First-principles data

Compound	Symmetry	Case	Method	Remark	Result	experiment
Sr3Ca3CoCu2Al3	#8	at 1 GPa	GGA-PBEsol	-	calculated electronic band gap 0.0 eV	-
ordered InAs0.5Sb0.5	#115	-	GGA-PBEsol	-	mean nearest-neighbour (NN) spacing 2.703 Å; lattice parameter a 4.462 Å; c 6.305 Å; mean bond length between the In site and its 4 nearest neighbours 2.733 Å	-
CaClI	#12	+1.5% uniaxial strain parallel to [001]	PBEsol+D3	-	strain energy 0.591 meV atom⁻¹; stress along the uniaxial loading direction (positive for tension) 0.399 GPa	-
ordered CuGaTe1.5S0.5	#5	-	GGA-PBEsol	-	average electron effective mass 0.06 m₀	-
ordered Mg0.25Cd0.75Te	#121	-	GGA-PBEsol	-	cell volume per atom 34 Å³/atom	-
ScHf4N4	#87	-	GGA-PBEsol	-	C33 506.6 GPa; C44 127.2 GPa; ν (Hill average) 0.238; polycrystalline P-wave velocity 5.895 km s⁻¹; speed of sound (shear waves, polycrystal) 3.458 km s⁻¹; elastic Debye temperature θ_D 489.6 K	-
GeTiO4	#9	+2% (100) biaxial strain	r²SCAN	doubtful: the cells may differ in a second way, such as a distortion that only some of them made, so their differences needn't come from the stated change	cell volume per atom 21 Å³/atom	-
Ta2CrIr	P4/mmm	-	BLYP	without LO-TO splitting	ω_max(Γ) 251 cm^-1	-
Ga2SeSTe	#9	-	r2SCAN+D3(BJ)-ATM	doubtful: it includes the strain energy of another functional's geometry	formation energy -0.7 eV atom⁻¹	-
Ti6PtAg	#200	-	HSE	doubtful: it includes the strain energy of another functional's geometry	formation energy -0.3 eV atom⁻¹	-
SrAg2GaSn	#5	-	r²SCAN	-	cell volume per atom 24 Å³/atom	-
BaPb3Te4	#65	-	HSE	-	calculated E_g^dir 1.534 eV	-
Ag3BiSe4	#215	-	AM05	-	ν (Hill average) 0.437; polycrystalline P-wave velocity 3.075 km s⁻¹; speed of sound (shear waves, polycrystal) 1.030 km s⁻¹; elastic Debye temperature θ_D 114.2 K	-
AlScIn2N4	Cmmm	-	TM	-	cell volume per atom 11 Å³/atom	-
La2PdCuGe2	P-6m2	+1.6% uniaxial strain along [1-100]	SevenNet-0 (machine-learned potential)	-	cell volume per atom 23 Å³/atom	-
ordered Hf0.5Zr0.5RuSb	#115	+2.4% uniaxial strain parallel to [110]	vdW-DF3-opt1	-	mean density of states in a window of roughly ±0.2 eV centred on E_F 1.320 states/eV per atom; strain energy 5.091 meV atom⁻¹; stress along the uniaxial loading direction (positive for tension) 3.377 GPa	-
Zn6S3Se2Te	#157	-	Stillinger-Weber (force field)	without LO-TO splitting	ω_max(Γ) 436 cm^-1	-
PtSe	#160	-	SevenNet-0 (machine-learned potential)	-	formation energy -0.2 eV atom⁻¹	-
Sc4SnN2S	#187	-	PET-MAD-S 1.6 (machine-learned potential)	-	lowest optical-branch frequency at the BZ center (negative for an imaginary mode) 65.51 cm^-1	-
reidite (ZrSiO4)	I41/a	+2.4% biaxial strain in the (001) plane	r²SCAN	without LO-TO splitting	ω_max(Γ) 845 cm^-1	unstrained ZrSiO4 (I41/a): highest zone-centre phonon = 887 cm⁻¹ (298 K, Raman)
Li2TlCl3	#71	-	HSE	-	calculated electronic band gap 4.7 eV	-
K2CaH3F	#71	+1% biaxial (001) strain at constant perpendicular cell length	GGA-PBEsol	without LO-TO splitting	ω_max(Γ) 1226 cm^-1	-
Cu10InSn	C2/m	-1.6% biaxial strain in the (010) plane	r²SCAN	-	maximum first-shell Sn–neighbour separation r_max 2.735 Å; perpendicular strain ε_⊥ along the (010) normal 1.977 %	-
rock-salt SrSe	Fm-3m	-2.4% biaxial strain in the (001) plane	HSE	-	calculated electronic band gap 3.0 eV	unstrained SrSe (NaCl type, Fm-3m): band gap = 3.81 eV (single crystal, 2 K, indirect, X conduction band to Γ valence band)